Simulation summary

At the HSEsol level, K6HgS4 [P63mc] shows a volume of 29.4 Å^3/atom. As measured, it has a volume of 29.95 Å³/atom (diffraction).
At the r²SCAN+U level, tetragonal V2CsO5 [P4/n, No. 85] shows a volume of 20.4 Å^3/atom. As measured, V2CsO5 (P21/c) has a volume of 16.89 Å³/atom (diffraction).
At the DFT-r2SCAN level, tetragonal Sm2SbN [P4/nmm, No. 129] shows an E_f of -1.55 eV per atom.
At the DFT-r2SCAN level, NiZnAs [F-43m] shows a total magnetic moment per atom of 0.00 μB/atom.